- LiPbN (lithium lead nitride) (P4₂/mmc, no. 131): PET-OMat-S (machine-learned potential) volume 17.5 Å³ per atom
- cuprite-type silver oxide(111) slab, film 13.6 angstroms in thickness: PBEsol electron affinity 4.65 eV
- CuS2 (Pa-3), neutral Cu vacancy, 24-atom cell, S-rich: PBE defect formation energy 0.57 eV
- Ga4Al3InO12 (R3): MACE-MPA-0 (machine-learned potential) transverse speed of sound in a polycrystal 4.083 km/s, elastic Debye temperature 632.8 K
- Ni-Cu-Al compound NiCuAl₂ (P4/mmm, no. 123), (110) face, film 8.2 angstroms in thickness: LDA (remark: doubtful) density of states within about 0.2 eV of the Fermi level 0.355 states/eV per atom
- barium disilicide (BaSi₂) (P6/mmm, no. 191): PBE density of states within about 0.2 eV of the Fermi level 0.578 states/eV per atom
- BaSnS₂ (barium tin sulfide) (P2₁/c, no. 14), (010) face, film 18.0 angstroms in thickness: PBE ionization potential 3.67 eV
- Ga₂TeSe (P3m1, no. 156): HSE06@PBE computed widest gap near the Fermi level 0.646 eV, computed gap between filled and empty levels 0.646 eV [lab value: GaTe0.5Se0.5 (alloy, monoclinic, C2/m): band gap = 1.8 eV (nanostructure, photoluminescence)]
- HfZr₃CN₃ (P3m1, no. 156): LAK density of states within about 0.4 eV of the Fermi level 0.238 states/eV per atom
- lead tetrafluoride (PbF₄) (I4/mmm, no. 139), neutral point defect v(F) (2-fold site), cell size N_atoms = 25: r2SCAN+rVV10 computed widest gap near the Fermi level 1.841 eV, computed gap between filled and empty levels 0.000 eV
- silica (SiO₂) (Cc, no. 9), (010) face, film 4.4 angstroms in thickness: HSE06@PBE computed band gap 7.31 eV [lab value: bulk SiO2 (α-quartz, P3121): band gap = 8.9 eV]
- WMoN₂ (tungsten molybdenum nitride) (P3̄m1, no. 164), vanadium-on-tungsten substitution, 1 out of 9: r²SCAN substitution energy -2.02 eV
- W₂SSe₃ (P3m1, no. 156), neutral point defect Sᵢ, 24-atom host supercell, chemical potentials taken from the elemental phases: PBE+D3(BJ) defect formation energy 2.74 eV
- Ti₂NbCN₂ (P3̄m1, no. 164), point defect Ta(Nb), x_Ta = 11.1%: PBE lattice constant a 3.054 Å, lattice constant c 7.574 Å, mean distance from the doped site to its 6 nearest neighbours 2.154 Å, change in volume per atom 0.152 %
- Cu₃NbSe₂S₂ (Cmm2, no. 35): PBEsol hole mass (harmonic mean over directions) 0.610 m_e, energy of mixing from Cu3NbS4 and Cu3NbSe4 in the P-43m structure -3.586 meV/atom
- TeSe (C2, no. 5): HSEsol computed widest gap near the Fermi level 1.036 eV, computed gap between filled and empty levels 1.036 eV [lab value: Se0.5Te0.5 (alloy, P3121): optical gap = 0.75 eV (approximate, nominal composition, optical absorption)]